{"compound": "Ce(SeO₃)₂", "space_group": "P2₁/c", "method": "HSE06 hybrid DFT", "calculated least direct gap [eV]": 2.63, "calculated band gap with spin-orbit coupling [eV]": 2.51, "calculated least direct gap with spin-orbit coupling [eV]": 2.51}
{"compound": "LaYGeCl2", "space_group": "P3m1", "method": "HSE06 hybrid DFT", "calculated least direct gap [eV]": 0.96, "calculated band gap with spin-orbit coupling [eV]": 0.57}
{"compound": "Sr₂TiSnO₆", "space_group": "C2/m", "method": "GW (G0W0 from r²SCAN)", "calculated least direct gap [eV]": 5.25, "quasiparticle weight at valence top": 0.75, "quasiparticle weight at conduction bottom": 0.77, "calculated band gap with spin-orbit coupling [eV]": 5.25, "calculated least direct gap with spin-orbit coupling [eV]": 5.25}
{"compound": "Fr₂YCuCl₆", "space_group": "Fm-3m", "method": "r²SCAN+rVV10", "calculated least direct gap [eV]": 2.98, "calculated band gap with spin-orbit coupling [eV]": 2.82, "calculated least direct gap with spin-orbit coupling [eV]": 2.95}
{"compound": "C11H11BrO2S", "space_group": "Cc", "method": "HSE06 hybrid DFT", "calculated least direct gap [eV]": 4.46, "calculated band gap with spin-orbit coupling [eV]": 4.46}
{"compound": "NaMg₄(AsO₄)₃", "space_group": "I-42d", "method": "HSE06 hybrid DFT", "calculated least direct gap [eV]": 5.72, "calculated band gap with spin-orbit coupling [eV]": 5.61}
{"compound": "Cs₂KSb", "space_group": "P6₃/mmc", "method": "r²SCAN+rVV10", "calculated least direct gap [eV]": 0.72, "calculated band gap with spin-orbit coupling [eV]": 0.52}
{"compound": "InV₂O₆", "space_group": "C2", "method": "HSE06 hybrid DFT", "calculated least direct gap [eV]": 1.99}
{"compound": "NaHgAs", "space_group": "Fddd", "method": "HSE06 hybrid DFT", "calculated least direct gap [eV]": 1.84, "calculated band gap with spin-orbit coupling [eV]": 1.35, "calculated least direct gap with spin-orbit coupling [eV]": 1.83}
{"compound": "Ca₃(BO₃)₂", "space_group": "Pnnm", "method": "r2SCAN meta-GGA", "calculated least direct gap [eV]": 5.05}
{"compound": "CsAuSe₂", "space_group": "P4/mbm", "method": "r²SCAN+rVV10", "calculated least direct gap [eV]": 1.44, "calculated band gap with spin-orbit coupling [eV]": 1.03}
{"compound": "Tl₂MgNpS₄", "space_group": "P2/m", "method": "r²SCAN+rVV10", "calculated least direct gap [eV]": 1.12, "calculated band gap with spin-orbit coupling [eV]": 0.86}
{"compound": "CrTaO₅", "space_group": "Pnma", "method": "HSE06 hybrid DFT", "calculated least direct gap [eV]": 1.31}
{"compound": "C₁₄H₁₂BF₂NO₂", "space_group": "Cc", "method": "HSE06 hybrid DFT", "calculated least direct gap [eV]": 2.93, "calculated band gap with spin-orbit coupling [eV]": 2.93}
{"compound": "CuZn₂WO₆", "space_group": "P1", "method": "HSE06 hybrid DFT", "calculated least direct gap [eV]": 3.57, "calculated band gap with spin-orbit coupling [eV]": 3.44}
{"compound": "K₃TlNp₂O₉", "space_group": "P-3m1", "method": "HSE06 hybrid DFT", "calculated least direct gap [eV]": 3.28}
{"compound": "Ba2As2Se5", "space_group": "P21", "method": "r²SCAN+rVV10", "calculated least direct gap [eV]": 1.27, "experimental value": "band gap = 1.45 eV (monoclinic Ba2As2Se5 type, powder, diffuse reflectance)"}
{"compound": "LaInTe2", "space_group": "R-3m", "method": "HSE06 hybrid DFT", "calculated least direct gap [eV]": 1.56, "calculated band gap with spin-orbit coupling [eV]": 0.52, "calculated least direct gap with spin-orbit coupling [eV]": 1.46}
{"compound": "SrP", "space_group": "P-62m", "method": "HSE06 hybrid DFT", "calculated least direct gap [eV]": 1.86, "calculated band gap with spin-orbit coupling [eV]": 1.12}
{"compound": "BaAs₃", "space_group": "P2₁/c", "method": "HSE06 hybrid DFT", "calculated least direct gap [eV]": 1.79, "calculated band gap with spin-orbit coupling [eV]": 1.55}
{"compound": "Ru(HF₂)F₃", "space_group": "C2/c", "method": "HSE06 hybrid DFT", "calculated least direct gap [eV]": 3.35}
{"compound": "NaLiSr₂H₆", "space_group": "Fm-3m", "method": "HSE06 hybrid DFT", "calculated least direct gap [eV]": 2.69, "calculated band gap with spin-orbit coupling [eV]": 2.69}
{"compound": "SrLa₂P₂N₆", "space_group": "P-1", "method": "HSE06 hybrid DFT", "calculated least direct gap [eV]": 2.86, "calculated band gap with spin-orbit coupling [eV]": 2.86}
{"compound": "KTlSb₂O₄", "space_group": "C2", "method": "HSE06 hybrid DFT", "calculated least direct gap [eV]": 3.04, "calculated band gap with spin-orbit coupling [eV]": 2.66, "calculated least direct gap with spin-orbit coupling [eV]": 3.00}
{"compound": "C13H10O4", "space_group": "P-1", "method": "r²SCAN+rVV10", "calculated least direct gap [eV]": 2.28}
{"compound": "Na3CuTi2S6", "space_group": "C2/m", "method": "HSE06 hybrid DFT", "calculated least direct gap [eV]": 1.15, "calculated band gap with spin-orbit coupling [eV]": 1.15}
{"compound": "SiO₂", "space_group": "C222₁", "method": "HSE06 hybrid DFT", "calculated least direct gap [eV]": 7.49, "calculated band gap with spin-orbit coupling [eV]": 7.49, "experimental value": "SiO2 (P42/mnm): optical gap = 8.75 eV (single crystal, 290 K, optical absorption threshold); SiO2 (quartz, P3121): band gap = 9.0 eV (approximate)"}
{"compound": "C₁₇H₁₆AgClN₂", "space_group": "P-1", "method": "r²SCAN+rVV10", "calculated least direct gap [eV]": 3.56}
{"compound": "ruarsite (RuAsS)", "space_group": "P2₁/c", "method": "GW (G0W0 from r²SCAN)", "calculated least direct gap [eV]": 1.51, "quasiparticle weight at valence top": 0.75, "quasiparticle weight at conduction bottom": 0.74, "calculated band gap with spin-orbit coupling [eV]": 1.31, "calculated least direct gap with spin-orbit coupling [eV]": 1.51, "experimental value": "optical gap = 1.2 eV (arsenopyrite type, 298 K, approximate, diffuse reflectance)"}
{"compound": "LaAgSn₂Se₄", "space_group": "P2/m", "method": "HSE06 hybrid DFT", "calculated least direct gap [eV]": 1.24, "calculated band gap with spin-orbit coupling [eV]": 1.02, "calculated least direct gap with spin-orbit coupling [eV]": 1.19}
{"compound": "CeNbO₄Cl", "space_group": "C2/m", "method": "HSE06 hybrid DFT", "calculated least direct gap [eV]": 2.78, "calculated band gap with spin-orbit coupling [eV]": 2.64, "calculated least direct gap with spin-orbit coupling [eV]": 2.70}
{"compound": "PtCr₂O₈", "space_group": "C2/m", "method": "HSE06 hybrid DFT", "calculated least direct gap [eV]": 2.48, "calculated band gap with spin-orbit coupling [eV]": 2.13, "calculated least direct gap with spin-orbit coupling [eV]": 2.46}